Simulation summary

S2Se2SnTi [P3m1, #156], biaxial ε_∥ = -0.5%, (0001) plane
functional: rVV10
remark: without LO-TO splitting
ω_max(Γ): 319 cm-1

ordered Ba0.5Sr0.5TiO3 [Fm-3m, #225]
functional: revPBE
remark: doubtful: it includes the strain energy of another functional's geometry
formation energy per atom: -2.88 eV/atom

CdMnTe2 [P4/mmm]
functional: SevenNet-l3i5 (machine-learned potential)
remark: not the ground state
volume: 26.9 Å^3/atom

BInN2 [P3m1, #156]
functional: mBJ
electron band mass: 0.26 m_e

W2S3Se [P-3m1]
functional: PBE+D3(BJ)
formation energy per atom: -0.84 eV/atom

AlHgInO2Se2 [C2, #5]
functional: PBE+D4
electron band mass: 0.24 m_e

AsBiCaSn2 [P3m1, #156]
functional: PET-OMAD-S (machine-learned potential)
formation energy per atom: -0.26 eV/atom

Cu3O4Zn [Cmmm, #65]
functional: MACE-MPA-0 (machine-learned potential)
minimum optical phonon frequency ω_min at the Γ point (imaginary modes negative): -243.7 cm-1

Se4SnTi, freestanding sheet, biaxially strained in plane by -1.5%
functional: GGA-PBE
density of states within about 0.2 eV of the Fermi energy: 0.196 states/eV per atom

wurtzite GaP [P63mc], -1.2% uniaxial strain along [11-20]
functional: GW (G0W0 from PBEsol)
theoretical E_g: 2.01 eV
experiment: GaP (P63mc): band gap = 2.19 eV (nanostructure, film, 10 K, photoluminescence excitation)

GePtRuSi [Pm, #6], using the PtNiGeSi cell parameters
functional: GGA-PBEsol
average nearest-neighbour interatomic distance: 2.391 Å
avg. NN distance at the Ru site (10 neighbors): 2.590 Å

GaLu2Mg [Fm-3m, #225]
functional: GGA-PBEsol
C44: 64.13 GPa
Poisson's ratio (Voigt–Reuss–Hill average): 0.267

Se4SnZr [C2/m, #12], [001] axis strained uniaxially by -1%
functional: r²SCAN+D3(BJ)
lattice parameter a: 13.91 Å
b-axis length: 3.802 Å
unit cell dimension c: 6.622 Å
theoretical density: 5.591 g/cc
average nearest-neighbour interatomic distance: 2.692 Å
smallest first-neighbour distance of selenium: 2.686 Å

Ag3Al8Cu [C222, #21], biaxial ε_∥ = -1.6%, (001) plane
functional: r²SCAN
lattice parameter a: 5.051 Å
b-axis length: 8.530 Å
unit cell dimension c: 9.083 Å
theoretical density: 5.117 g/cc
average nearest-neighbour interatomic distance: 2.598 Å
smallest first-neighbour distance of silver: 2.526 Å

CsCl-type thallium monobromide, using the TlI cell parameters
functional: DFT-LDA
hole effective mass m_h* harmonically averaged over directions: 0.399 m_e
experiment: unstrained TlBr (cubic, Pm-3m): hole mass = 0.7 m_e (polaron)

SnSiO4 [Cmmm], +2% biaxial strain in the (001) plane
functional: GGA-PBEsol
remark: without LO-TO splitting
ω_max(Γ): 787 cm-1